r2SCAN+D4 run on chalcopyrite CuInSe2 (space group I-42d) (remark: without LO-TO splitting) finished: highest zone-center phonon = 215 cm-1 [expt.: highest zone-centre phonon = 212 cm⁻¹ (unpolarised far-infrared reflectivity)]
PET-OMat-S (machine-learned potential) run on orthorhombic ordered Ge₀.₁₂₅Si₀.₈₇₅ (space group Pmm2, #25) (remark: without LO-TO splitting) finished: highest zone-center phonon = 498 cm-1
SevenNet-0 (machine-learned potential) run on InAlSn4C2 (space group P-6m2) (remark: without LO-TO splitting) finished: highest zone-center phonon = 259 cm-1
PET-OMat-S (machine-learned potential) run on CuPt-ordered GaP₀.₅As₀.₅ (remark: without LO-TO splitting) finished: highest zone-center phonon = 338 cm-1
PBE run on PdTe2 (space group P-3m1), at 6 GPa (remark: without LO-TO splitting) finished: highest zone-center phonon = 190 cm-1
r2SCAN run on NbWS₄, two-dimensional structure, +1.6% biaxial strain in its plane (remark: without LO-TO splitting) finished: highest zone-center phonon = 394 cm-1
PBEsol run on hexagonal ordered Ta₀.₈Nb₀.₂C (space group P6̄m2, #187) (remark: without LO-TO splitting) finished: highest zone-center phonon = 684 cm-1
PBEsol run on rhombohedral ordered Ga₀.₂Al₀.₈P₀.₈As₀.₂ (space group R3m, #160), at 4 GPa (remark: without LO-TO splitting) finished: highest zone-center phonon = 487 cm-1
CHGNet 0.3.0 (machine-learned potential) run on tetragonal InGa₂N₃ (space group I4̄m2, #119), -1% biaxial strain in the (001) plane (remark: without LO-TO splitting) finished: highest zone-center phonon = 579 cm-1
PET-MAD-S 1.6 (machine-learned potential) run on monoclinic InAl₂AsBi₂ (space group Cm, #8) (remark: without LO-TO splitting) finished: highest zone-center phonon = 330 cm-1
SevenNet-l3i5+D3(BJ) (machine-learned potential) run on NaInBr4 (space group P3m1), -1.5% uniaxial strain along [11-20] (remark: without LO-TO splitting) finished: highest zone-center phonon = 186 cm-1
PBEsol+SOC run on tetragonal ordered CdS₀.₅Se₀.₅ (space group P4/mmm, #123), +1.6% uniaxial strain along [001] (remark: without LO-TO splitting) finished: highest zone-center phonon = 185 cm-1